Simulation summary

rev-vdW-DF2 predicts that InB3N4 in #6 has an enthalpy of formation of -0.59 eV per atom. GGA-PBE gives AlIn3As4 in #160 ((0001)-plane biaxial strain: +0.75%) an atomic volume of 28.3 Å³ per atom. GGA-PBE gives PdBrCl in #9 (remark: doubtful: it includes the strain energy of another functional's geometry) an enthalpy of formation of -0.43 eV per atom. r²SCAN predicts that manganese titanate in #161 (at 4 GPa) has an atomic volume of 10.5 Å³ per atom. Experimentally, MnTiO3 (R-3) at ambient pressure has a volume of 10.89 Å³/atom (diffraction). PET-OMat-S (machine-learned potential) predicts that Ga3In4As3Sb4 in #8 has an enthalpy of formation of -0.17 eV per atom. SevenNet-l3i5 (machine-learned potential) gives Zr2CaSrO6 in #121 (+2% axial strain along [001] at fixed cross-section) a total energy per atom referenced to zero strain of 5.891 meV/atom and a σ_uniaxial (tensile > 0) of 6.509 GPa. GGA-PBEsol predicts that A15 AlV3 (remark: doubtful) has a total magnetic moment per atom of 0.14 μ_B/atom. GGA-PBEsol gives Al2InN3 in #156 (under biaxial strain of -4.5% in the (0001) plane, other dimensions fixed) a total energy per atom referenced to zero strain of 70.42 meV/atom and a mean in-plane stress (negative in compression) of -22.58 GPa. HSE06@PBE gives alpha-Si3N4 in P31c (-1.5% biaxial strain in the (11-20) plane, other dimensions held) a calculated smallest direct gap of 6.125 eV. Experimentally, unstrained Si3N4 (P31c) has an optical gap of 5.6 eV (powder, diffuse reflectance edge). GGA-PBEsol predicts that CoMnTe2 in #51 has a total magnetic moment per atom of 0.61 μ_B/atom. SevenNet-0 (machine-learned potential) predicts that MgZn6O7 in Cm has an enthalpy of formation of -1.64 eV per atom. SevenNet-0 (machine-learned potential) predicts that vanadium-gallium in #65 has an enthalpy of formation of -0.08 eV per atom.